r2SCAN predicts that Nb₃GeC in Cmcm, No. 63 has an incompressibility of 220 GPa.

r2SCAN predicts that Cl at an interstitial site in Co₃Ni₂ intermetallic in R3̄m, No. 166 has a single-atom chlorine binding energy in the host of -4.37 eV, a relaxation volume of one Cl interstitial of 20.7 Å³ and a ΔM_tot of the cell on adding one Cl atom of -0.03 μ_B.

r2SCAN predicts that chalcopyrite magnesium germanium arsenide has a volume of 24.7 Å^3/atom.

r2SCAN predicts that full-Heusler Co₂HfSn has a formation enthalpy of -0.39 eV per atom.

r2SCAN+U predicts that Ca₁₂Fe₈Zr₈Si₃CO₄₈ in I4̄, No. 82 has a largest atomic magnetic moment of 3.78 μ_B, a saturation magnetization of 0.00 T and a FM stabilisation energy against the most favourable competing order of -14 meV per magnetic atom.

r2SCAN gives H at an interstitial site in Hf₃C₂N in P3̄m1, No. 164 a single-atom hydrogen binding energy in the host of -1.45 eV, a relaxation volume of one H interstitial of 2.7 Å³ and a ΔM_tot of the cell on adding one H atom of 0.00 μ_B.

PBEsol predicts that the tantalum nitride Ta₄N₅ in I4/m, No. 87 has a volume of 11.0 Å^3/atom.

HSE06 predicts that Y₃₆Mo₅TeO₇₂ in P1̄, No. 2 has a calculated band gap of 3.66 eV.

r2SCAN predicts that Na₄MgGe₂Se₆ in C2, No. 5 has a formation enthalpy of -1.05 eV per atom.

HSE06 predicts that ThOTe in P4/nmm has a calculated minimum vertical gap between the valence and conduction bands of 1.42 eV and a calculated E_gap with SO coupling of 1.06 eV. In experiments on ThOTe (P4/nmm), the optical gap is 1.45 eV (at an unstated temperature, by optical absorption, on a single crystal).

r2SCAN predicts that C at an interstitial site in NbW₅ intermetallic in Cmmm, No. 65 has a relaxation volume of one C interstitial of 9.4 Å³ and a ΔM_tot of the cell on adding one C atom of 0.00 μ_B.

r2SCAN predicts that Zr7MoO16 in P1 (remark: the magnetic order is undecided) has a largest atomic magnetic moment of 1.09 μ_B, a saturation magnetization of 0.09 T and a FM stabilisation energy against the most favourable competing order of -1 meV per magnetic atom.